Zr2N2Te (space group Immm), +1% biaxial strain in the (001) plane | r²SCAN | mean atomic volume: 19.9 Å³/atom
PbGeBr4 (space group No. 10) | LDA | mean atomic volume: 29.6 Å³/atom
AuCu3 (space group No. 25) | r²SCAN | mean atomic volume: 13.2 Å³/atom; vs lab value: AuCu3 (Pm-3m): volume = 13.08 Å³/atom (diffraction)
C6F15P (space group No. 148), 3 GPa | rVV10 | mean atomic volume: 10.9 Å³/atom; vs lab value: C6F15P (R-3) at ambient pressure: volume = 12.85 Å³/atom (100 K, diffraction)